According to r2SCAN meta-GGA, KNiAsO4 [R-3] has a volume of 15 Å³ per atom.

According to HSE06 hybrid DFT, Sr4SiI4 [C2/m] has a calculated least direct gap of 1.03 eV.

At the r2SCAN meta-GGA level, AgFeS2 [R3m] shows a largest atomic moment of 3.37 μB and a magnetisation of 0.00 T.

At the PBEsol against the same mixture level, full-Heusler Fe2TiSi (compare: mixture) shows an energy in PBEsol above the mixture of its competing phases of -175 meV per atom.

According to HSE06 hybrid DFT, NaCaBi [P-62m] has a calculated band gap of 0.7 eV.

In the lab, SrAu5 (P6/mmm) shows a volume of 21.10 Å³/atom (diffraction). At the DFT (PBE) level, SrAu5 [P6/mmm] shows a volume of 22 Å³ per atom.

At the r2SCAN+rVV10 level, Mn2P [P4/nmm] shows a formation energy of -0.6 eV per atom.

According to r2SCAN meta-GGA, LiCu2P [Cmcm] has a density of 4.97 g/cm³, an energy above competing phases of 21 meV/atom, a cohesive energy of 3.54 eV/atom and a states at Fermi level of 0.28 per eV per atom.

According to r2SCAN+U, CaFe2O4 [Fd-3m] has a volume of 12 Å³ per atom.

At the GW (G₀W₀@r2SCAN) level, GaNbO4 [P-42_1m] shows a calculated band gap of 3.6 eV.

At the DFT-LDA level, Li2Mg5Ni3O10 [P-1] (compare: mixture) shows a volume in LDA of 8.53 Å³ per atom, a formation energy in LDA of -2.204 eV per atom and a largest moment on an atom in LDA of 0.83 μB.

According to r2SCAN meta-GGA, RbGaMo2O8 [P-3] has a formation energy of -2.2 eV per atom.